{"formula": "Ti4W(001)", "sg": "P21/m, no. 11", "case": "6.9 Å film", "xc": "DFT-HSE06", "calculated band gap [eV]": 0.00}
{"formula": "CdAlCl4", "sg": "P-1, no. 2", "case": "ultrathin sheet, 1 layer", "xc": "HSE06+D3", "calculated band gap [eV]": 3.97}
{"formula": "ZrSi2", "sg": "Cmcm", "xc": "HSE12s", "calculated band gap [eV]": 0.00, "experiment": "band gap = 0 eV (metallic, no gap)"}
{"formula": "SbGaS2Te(010)", "sg": "Cc, no. 9", "case": "13.9 Å film", "xc": "HISS", "calculated band gap [eV]": 1.84}
{"formula": "SrCaMo2O8", "sg": "I-4", "xc": "DD-r²SCANH", "calculated band gap [eV]": 6.16}
{"formula": "NaSrAs", "sg": "F-43m, no. 216", "xc": "HISS+SOC", "calculated band gap [eV]": 2.21}
{"formula": "BaZnP", "case": "(010) thin film, about 12 Å thick (on the ordered crystal's own axes)", "xc": "DFT-r2SCAN", "calculated band gap [eV]": 0.42}
{"formula": "Nb4CrN5(001)", "sg": "I4/m, no. 87", "case": "8.6 Å film", "xc": "DFT-HSE06", "calculated band gap [eV]": 0.00}
{"formula": "SrMn2F6", "sg": "P-31m", "xc": "DFT-HSE06", "calculated band gap [eV]": 4.65}
{"formula": "HfV3In2C2(11-20)", "sg": "P3m1, no. 156", "case": "7.6 Å film", "xc": "HISS", "calculated band gap [eV]": 0.00}
{"formula": "Rb3HCl2", "case": "(11-20) thin film, about 9 Å thick ({110} on the underlying cubic axes), with Cs for the outermost Rb", "xc": "GAM", "calculated band gap [eV]": 2.67}
{"formula": "AgZn2Ga(11-20)", "sg": "R3m, no. 160", "case": "4.4 Å film", "xc": "DFT-PBEsol", "calculated band gap [eV]": 0.00}
{"formula": "TiSnGe2O8", "sg": "Immm", "xc": "DD-r²SCANH", "calculated band gap [eV]": 4.24}
{"formula": "NpOs2Si2(100)", "sg": "I4/mmm, no. 139", "case": "6.2 Å film", "xc": "DFT (LDA)", "calculated band gap [eV]": 0.00}
{"formula": "NaAg2Cl3(100)", "sg": "I4/mmm, no. 139", "case": "3.9 Å film", "xc": "DFT-HSE06", "calculated band gap [eV]": 3.71}
{"formula": "ScCl3", "sg": "R-3", "xc": "HSE03", "calculated band gap [eV]": 4.90}
{"formula": "Ga2S5", "sg": "I4/m", "xc": "DFT-PBEsol", "calculated band gap [eV]": 1.93}
{"formula": "Ag2GeS2Se", "sg": "Cmc21, no. 36", "xc": "DFT-HSE06", "calculated band gap [eV]": 1.51}
{"formula": "Y3GaSe2(010)", "sg": "Immm, no. 71", "case": "5.7 Å film", "xc": "DFT-PBEsol", "calculated band gap [eV]": 0.00}
{"formula": "Sr2P(11-20)", "sg": "R-3m, no. 166", "case": "11.1 Å film", "xc": "HISS", "calculated band gap [eV]": 0.00}
{"formula": "beta-PtO2(100)", "sg": "Pnnm, no. 58", "case": "13.4 Å film", "xc": "HISS", "calculated band gap [eV]": 1.02, "experiment": "PtO2 (P-3m1): band gap = 1.3 eV (film, optical)"}
{"formula": "B1 AlN", "xc": "HSE12", "calculated band gap [eV]": 6.54, "experiment": "AlN (phase not stated): band gap = 5.9 eV (298 K, listed as indirect)"}
{"formula": "Mg2LaY2(001)", "sg": "Cmcm, no. 63", "case": "8.2 Å film", "xc": "HSE12s", "calculated band gap [eV]": 0.00}
{"formula": "Be2SeTe", "sg": "I-42d, no. 122", "xc": "vdW-DF-cx", "calculated band gap [eV]": 2.17}